diindium selenide (In2Se) in P-3m1 was studied in HSE06, where its calculated band-gap energy equals 0.00 eV.

Ca8As2S5 in Cmc21 was studied in HSE06, where its calculated band-gap energy equals 1.52 eV.

Within DD-RSH-CAM with spin-orbit coupling, RbBa2Sr2Ca2H5S4 in I4/mmm is found to have a calculated band-gap energy of 4.37 eV.

Within r2SCAN, Ti9Ta3Pd2Au14C8 in P-3m1 is found to have a calculated band-gap energy of 0.00 eV.

barium diiodide (BaI2) in Pnnm was studied in HSE06, where its calculated band-gap energy equals 4.97 eV.

Within HSE06, NaPr9Si6O24S2 in P3 (remark: 4f levels left out) is found to have a calculated band-gap energy of 4.27 eV.

CsHg4In2Ga3Se6S6 in P1 was studied in r2SCAN, where its calculated band-gap energy equals 1.42 eV.

Sr2MgCl6 in P-3 was studied in HSE06, where its calculated band-gap energy equals 6.50 eV.

Co2Ni2Cu in I4/mmm was studied in r2SCAN, where its calculated band-gap energy equals 0.00 eV.

Within HSE06, antifluorite magnesium methanide is found to have a calculated band-gap energy of 1.40 eV.

Mg2MnN2 in Ibca was studied in r2SCAN+rVV10, where its calculated band-gap energy equals 1.17 eV.

Within HSE06, Tl8Al4Si2Te3Se11 in P1 is found to have a calculated band-gap energy of 1.88 eV.

ilmenite-type manganese metastannate was studied in r2SCAN+U, where its calculated band-gap energy equals 1.54 eV.

Zn2Be8PoTe9 in P1 was studied in HSE06 with spin-orbit coupling, where its calculated band-gap energy equals 2.20 eV.

Sr15Ti16SnO48 in Fmm2 (non-spin-polarized) was studied in HSE06, where its calculated band-gap energy equals 2.63 eV.

titanium disilicide (TiSi2) in I4/mmm was studied in HSE06, where its calculated band-gap energy equals 0.00 eV. Measurements on TiSi2 (Fddd) find a band gap of 0 eV (a metal, no gap).